{"compound": "AgMnF5", "space_group": "C2/c", "method": "r²SCAN", "volume [Å3/atom]": 13.9}
{"compound": "CsNb3S6", "space_group": "P63/mcm", "method": "r²SCAN", "formation energy [eV/atom]": -1.42}
{"compound": "Hf4Rh5Sn4", "space_group": "P-43m", "method": "r²SCAN", "max. atomic moment [Bohr magnetons]": 0.38, "magnetization [T]": 0.04, "spin polarization ratio at the Fermi energy (absolute value) [%]": 7, "FM stabilisation energy against the most favourable competing order [meV per magnetic atom]": 6}
{"compound": "TlBaI3", "space_group": "Pnma", "method": "HSE06", "computed bandgap [eV]": 3.38}
{"compound": "uranous oxide", "space_group": "Cmce", "method": "r2SCAN+U", "volume [Å3/atom]": 13.7, "experiment": "UO2 (Fm-3m): volume 13.63 Å³/atom (diffraction)"}
{"compound": "NaAl3P2Se2", "space_group": "P-4m2", "method": "r2SCANh", "computed bandgap [eV]": 2.70}
{"compound": "LiTaPt2", "space_group": "C2/m", "method": "r²SCAN", "G [GPa]": 59, "Young's modulus E [GPa]": 149}
{"compound": "TlTaO4", "space_group": "Pnc2", "method": "HSE06", "computed bandgap [eV]": 3.30}
{"compound": "MgIn2Te4", "space_group": "R-3m", "method": "r2SCAN with spin-orbit coupling", "r2SCAN spin splitting at the valence band maximum [meV]": 0.000, "Rashba parameter at the VBM (r2SCAN) [eV Å]": 0.00, "spin splitting at the bottom of the conduction band with the r2SCAN meta-GGA [meV]": 0.000, "Rashba parameter at the conduction band minimum (r2SCAN) [eV Å]": 0.00, "ΔE_valley (VBM, r2SCAN) [meV]": 0.000}
{"compound": "Li2B2O3F2", "space_group": "I-4", "method": "r²SCAN", "formation energy [eV/atom]": -2.76}
{"compound": "CuIn3As2Se2", "space_group": "Pm", "method": "HSE06", "computed bandgap [eV]": 0.37}
{"compound": "NbAlB", "space_group": "Cmcm", "method": "PBE", "net magnetic moment μ [μB/atom]": 0.00}
{"compound": "Rb2NaTlCl6", "space_group": "Fm-3m", "method": "G0W0 from r2SCAN (with r2SCAN's spin-orbit coupling added)", "computed smallest direct gap from G0W0 with spin-orbit coupling [eV]": 4.62, "computed Eg,dir − Eg (G0W0+SOC) [eV]": 0.02}
{"compound": "Sr2LuO2(BO3)", "space_group": "Pm", "method": "HSE06", "formation energy [eV/atom]": -3.01}
{"compound": "epsilon-iron(III) oxyhydroxide", "method": "r2SCAN+U", "altermagnetic (AM) stabilisation energy ΔE = min(E_non-AM) − min(EAM) [meV per magnetic atom]": 39.0, "average altermagnetic spin splitting [eV]": 0.085, "largest altermagnetic band splitting [eV]": 0.42}
{"compound": "Cs3TaTe4", "space_group": "P-421c", "method": "r²SCAN", "net magnetic moment μ [μB/atom]": 0.00}
{"compound": "Bi3O4Cl", "space_group": "C2/c", "method": "r²SCAN", "formation energy [eV/atom]": -1.35}
{"compound": "ZrTa2Si", "space_group": "P4/mmm", "system": "ISPIN = 1", "method": "PBE", "volume [Å3/atom]": 18.4}
{"compound": "K2LiCrF6", "space_group": "P4/mmm", "method": "HSE06", "HSE06 band gap reduction on ferromagnetic spin alignment [eV]": 0.69, "HSE06 band gap in the ferromagnetic state [eV]": 3.20}
{"compound": "Tl2MnSe2", "space_group": "C2/m", "method": "r2SCAN+rVV10", "net magnetic moment μ [μB/atom]": 0.00}
{"compound": "Ta3Co", "space_group": "I4/mcm", "method": "PBE", "formation energy [eV/atom]": 0.18}
{"compound": "KAlSiO4", "space_group": "R-3m", "method": "HSE06", "computed direct band gap [eV]": 6.30}
{"compound": "Ti2AlB6", "space_group": "P6/mmm", "method": "derived from r2SCAN and from the RPA on formation and cohesion (on PBE's orbitals)", "formation energy correction (RPA) [eV/atom]": 0.03}
{"compound": "K2Ta3Se9", "space_group": "Amm2", "method": "r²SCAN", "net magnetic moment μ [μB/atom]": 0.00}